Task: estimate the r²SCAN result for PdNi2InSb [P3m1] (+2% biaxial strain in the (0001) plane).
Answer: relative change in the (0001) interplanar spacing -1.200 %

Task: estimate the PBEsol result for Ca3LaSe4 [Cmmm] (-2.25% uniaxial strain along [010], other dimensions held).
Answer: electronic DOS in a window of about ±0.2 eV centered on the Fermi energy 0.255 states/eV per atom, elastic strain energy 6.358 meV atom⁻¹ and longitudinal stress in uniaxial tension (+) or compression (−) -3.492 GPa

Task: estimate the HISS result for Ta3Hf2W3 [Immm].
Answer: volume 18 A^3/atom

Task: estimate the PET-OMat-S (machine-learned potential) result for MoRh [P4/mmm, tetragonal] (-1.6% equibiaxial strain in (001)).
Answer: elastic strain energy 11.15 meV atom⁻¹ and direction-averaged in-plane stress σip (positive for tension) -7.688 GPa

Task: estimate the HSE06+D3(BJ) result for C2H8N4O3 [P21/c, monoclinic] (P = 0.5 GPa).
Answer: theoretical electronic band gap 7.0 eV

Task: estimate the PET-OMAD-S (machine-learned potential) result for RbZnSeH [R-3m, rhombohedral].
Answer: enthalpy of formation -0.6 eV atom⁻¹

Q: What does PET-OMat-S (machine-learned potential) give for Ca8BiAsTe4Br2 [C222, orthorhombic]?
A: The lowest optical-branch frequency at the BZ center (negative for an imaginary mode) is 50.22 cm-1.

Task: estimate the PET-MAD-S 1.6 (machine-learned potential) result for HfZrAsP [P-6m2, hexagonal].
Answer: c44 120.6 GPa, νH 0.245, polycrystalline longitudinal elastic wave velocity vl 5.319 km/s, transverse elastic wave velocity in the polycrystal 3.090 km/s and elastic-constant Debye temperature TD 382.2 K

Q: What does GLLB-SC give for In2CS [I-42d, tetragonal]?
A: The theoretical electronic band gap is 1.3 eV.

Task: estimate the HSE12s result for Ta2CoAl4 [Cm, monoclinic].
Answer: theoretical electronic band gap 0.0 eV

Task: estimate the PET-OMat-S (machine-learned potential) result for W (under uniaxial strain of -0.75% in the [111] direction).
Answer: volume 16 A^3/atom
As measured, unstrained W (Im-3m) has a volume of 15.85 Å³/atom (diffraction).

Task: estimate the HSE06 result for U2RhCd8 [P4/mmm, tetragonal].
Answer: electronic DOS in a window of about ±0.4 eV centered on the Fermi energy 0.479 states/eV per atom

Q: What does r²SCAN give for VGe2 [P6222, hexagonal] (-2% equibiaxial strain in (0001))?
A: The elastic strain energy is 13.22 meV atom⁻¹ and the direction-averaged in-plane stress σip (positive for tension) is -7.281 GPa.

Task: estimate the r²SCAN result for Ti2PtNiGe2 [R3m, rhombohedral].
Answer: bulk modulus B 162 GPa

Task: estimate the TM result for Ta3Cd2 [I4/mmm, tetragonal].
Answer: electronic DOS in a window of about ±0.2 eV centered on the Fermi energy 0.505 states/eV per atom

Q: What does PBEsol give for CoCu7 [P-6m2, hexagonal]?
A: The net spin moment is 0.1 μB per atom.

Q: What does AM05 give for MoTi5ZrN7 [R3m]?
A: The electronic DOS in a window of about ±0.4 eV centered on the Fermi energy is 0.432 states/eV per atom.

Task: estimate the PBEsol result for Ca3IrO6 [Fm-3m, cubic].
Answer: electronic DOS in a window of about ±0.2 eV centered on the Fermi energy 0.564 states/eV per atom, spin polarization P close to the Fermi level 4.12 % and maximum atom-resolved spin moment 0.674 Bohr magnetons

Q: What does r²SCAN give for YSc2GaC [P4/mmm, tetragonal] (constrained to the YSc2AlC lattice)?
A: The nearest-neighbor distance averaged over all atoms is 2.489 angstrom and the average distance from the Ga site to its 12 nearest neighbors is 3.282 angstrom.

Task: estimate the LDA result for Mg5ZnS2Te4 [P3m1, trigonal].
Answer: conduction-band effective mass 0.18 m_e

Task: estimate the PBEsol+U result for MnGe3SSe3 [Cm, monoclinic] (remark: not the ground state).
Answer: volume 21 A^3/atom

Task: estimate the PBEsol result for r-TiAl2 (+1% equibiaxial strain in (001)).
Answer: volume 16 A^3/atom
As measured, unstrained TiAl2 (Cmmm) has a volume of 16.09 Å³/atom (diffraction).

Task: estimate the PBEsol+U+SOC result for Li2US3 [C2/m, monoclinic].
Answer: maximum atom-resolved spin moment 1.470 Bohr magnetons and highest atom-resolved orbital moment mL in absolute value 3.509 Bohr magnetons

Task: estimate the PBEsol result for Ca3SiO [Imma, orthorhombic] (ε = +2% along [100], all other strain components zero).
Answer: elastic strain energy 3.062 meV atom⁻¹ and longitudinal stress in uniaxial tension (+) or compression (−) 2.533 GPa